First-principles data

DFT (PBE) predicts that Hf5Al2C3 in R-3m (-3.6% uniaxial strain along [11-20]) has a theoretical energy band gap of 0.00 eV.

DFT (PBE) predicts that PtMoSe₂Te₂ in P3m1 has a theoretical energy band gap of 0.00 eV.

HSE06@PBE predicts that ordered Sb₂S₁.₅Se₁.₅ in Pmc2₁ (+3.6% [001] uniaxial strain, lateral dimensions fixed) (remark: doubtful: the step to a band edge, which was taken from another method's bands, may not hold here) has a theoretical energy band gap of 1.34 eV. In the lab, Sb2S1.5Se1.5 (alloy, Pnma) shows a band gap of 1.33 eV (nanostructure, optical absorption).

r2SCAN meta-GGA predicts that Cd₃F₂Br₄ in I4/mmm has a theoretical energy band gap of 2.37 eV.

DFT (PBE) gives a 2D sheet of ordered ZrS₀.₂₅Se₁.₇₅ (+1.5% in-plane biaxial strain) a theoretical energy band gap of 0.70 eV.

DFT (PBEsol) predicts that PbHg5S3Se3 in Cm has a theoretical energy band gap of 0.00 eV.

HSE06@PBE predicts that rock-salt sodium hydride has a theoretical energy band gap of 4.81 eV.

DFT (PBE) gives a 2D sheet of Fe₂AsI (uniaxial ΔL/L_0 = -0.5% along the in-plane direction orthogonal to a shortest lattice vector) a theoretical energy band gap of 0.00 eV.

DFT-LDA predicts that VMoN₂ in P6̄m2 (+2% biaxial strain parallel to (0001)) has a theoretical energy band gap of 0.00 eV.

DFT (PBEsol) predicts that BaCaZrSnO₆ in F4̄3m (same cell size and shape as BaPbZrSnO₆) has a theoretical energy band gap of 3.82 eV.

HSE06@PBE predicts that ordered Mg₀.₅Cd₀.₂₅Zn₀.₂₅O in P3m1 ((112̄0) in-plane biaxial strain of +2%, no out-of-plane cell relaxation) has a theoretical energy band gap of 2.33 eV.

r2SCAN meta-GGA gives RbO4Cl in F-43m a theoretical energy band gap of 6.12 eV.

HSE06 hybrid DFT gives InP (indium monophosphide) a theoretical energy band gap of 1.49 eV. When it is measured, the band gap is 1.35 eV (300 K).

HSE06 hybrid DFT predicts that YAlBN₃ in P3̄m1 has a theoretical energy band gap of 0.00 eV.

vdW-DF-cx predicts that ordered PdGe₀.₅Si₀.₅ in Pmn2₁ (+2% biaxial strain parallel to (100)) has a theoretical energy band gap of 0.00 eV.

PBE0@PBE gives W3MoO12 in P4 (-2% uniaxial strain along [001]) a theoretical energy band gap of 2.88 eV.

PBE+D3(BJ) gives ZrWMo₂S₈ in Pmm2 (uniaxial strain ∥ [100]: +1%) a theoretical energy band gap of 0.00 eV.

MS2 gives BiScO₃ (bismuth scandium oxide) in P3m1 a theoretical energy band gap of 1.41 eV.

HSE06 hybrid DFT gives a 2D sheet of ThTe₃ (thorium tritelluride) a theoretical energy band gap of 1.43 eV.

DFT (PBEsol) predicts that NiAl₄ in R3̄m has a theoretical energy band gap of 0.00 eV.

PBE0@PBE predicts that a sheet of Hf3S4Se2 has a theoretical energy band gap of 2.44 eV.

PBE0@PBE gives ZnTe (zinc telluride) (-2% biaxial strain parallel to (110)) a theoretical energy band gap of 2.63 eV. Experimentally, unstrained ZnTe (F-43m) has a band gap of 2.26 eV (bulk).

TPSS gives WGeSi in I4mm ((001) in-plane biaxial strain of -3%, no out-of-plane cell relaxation) a theoretical energy band gap of 0.00 eV.

r2SCAN meta-GGA predicts that Br₂Cl₃F₃ in Cm (+2.25% biaxial strain parallel to (001)) has a theoretical energy band gap of 1.93 eV.

LAK gives GeSi₂N₄ in P2₁/m (+1% biaxial strain parallel to (100)) a theoretical energy band gap of 4.20 eV.

r2SCAN meta-GGA predicts that ordered Hf₀.₁₂₅Zr₀.₇₅Ti₀.₁₂₅N in P2/m (uniaxial strain ∥ [010]: -3%) has a theoretical energy band gap of 0.00 eV.

HSE06@PBE predicts that ordered MoS₀.₅Se₁.₅ in P3̄m1 ((0001) in-plane biaxial strain of +1.6%, no out-of-plane cell relaxation) has a theoretical energy band gap of 0.90 eV.

B3LYP gives ordered Na₀.₅Li₀.₅C in Imm2 a theoretical energy band gap of 5.30 eV.

DFT (PBEsol) predicts that Ga₂AlSb₃ in I4̄m2 has a theoretical energy band gap of 0.36 eV.

GW (G₀W₀@PBE) predicts that wurtzite aluminium antimonide (shear strain of +3% between the [11̄00] and [0001] directions) has a theoretical energy band gap of 1.58 eV. Experiment gives unstrained AlSb (phase not stated) a band gap of 1.6 eV (indirect, approximate absorption edge, optical absorption).

PBE0@PBE gives ordered Ba₀.₅Ca₀.₅Hf₀.₅Zr₀.₅O₃ in Pmmm (at 9 GPa) a theoretical energy band gap of 6.06 eV.

SCAN gives D022 tantalum trialuminide a theoretical energy band gap of 0.00 eV. Measurements on it find a band gap of 0 eV (metallic, no gap).